Formula & Symmetry & Case & Theory & Result & lab value \\
\hline
iridarsenite (iridium diarsenide) & - & - & HSE06, corrected for spin-orbit coupling & computed minimum direct energy gap 1.62 eV & - \\
Zn$_2$MoO$_4$(SeO$_3$) & P2$_1$ & - & PBE & formation energy from the elements -1.49 eV atom⁻¹ & - \\
orthorhombic yttrium orthoaluminate & - & - & optB86b-vdW & bulk elastic modulus 198 GPa & bulk modulus = 192 GPa (isothermal equation of state from diffraction to 8.8 GPa) \\
half-Heusler TiPtSn & F-43m & - & vdW-DF2 & a-axis lattice constant 6.389 angstrom & a = 6.16 Å (diffraction) \\
TlSe-type thallium indium ditelluride & - & geometry from r2SCAN plus rVV10 nonlocal correlation & G0W0 from HSE06 & computed minimum direct energy gap 1.44 eV & - \\
Ba$_2$SmInTe$_5$ & Cmc2$_1$ & - & HSEsol & a-axis lattice constant 4.533 angstrom; unit-cell edge length b 20.141 angstrom; unit cell dimension c 14.076 angstrom & a = 4.535, b = 20.151, c = 14.086 Å (153 K, diffraction, on the paper's own axes) \\
CsGeB3O7 & Pna21 & - & optB86b-vdW & formation energy from the elements -2.35 eV atom⁻¹ & - \\
YNiAl & P-62m & - & r²SCANh & formation energy from the elements -0.60 eV atom⁻¹ & - \\
C15b ZrNi$_5$ & - & - & HSE06 & μ$_{spin}$(Zr) 0.29 μB; μ$_{spin}$(Ni) 1.04 μB & - \\
chalcopyrite cadmium tin phosphide & - & - & r2SCAN & formation energy from the elements -0.18 eV atom⁻¹ & formation enthalpy = -89.8 kJ/mol, or -0.233 eV/atom \\
strontium germanate & Pm-3m & - & B3LYP & aggregate shear modulus 125 GPa; isotropic modulus of elasticity E 303 GPa; isotropic Poisson's ratio 0.216; second-order elastic constant C$_{11}$ 299 GPa; second-order elastic constant C$_{12}$ 118 GPa; second-order elastic constant C$_{13}$ 118 GPa & - \\
BaMn$_2$P$_2$ & I4/mmm & - & MS2 & a-axis lattice constant 3.981 angstrom; unit cell dimension c 13.021 angstrom & a = 4.038, c = 13.065 Å (ThCr2Si2-type tetragonal, 300 K, powder XRD) \\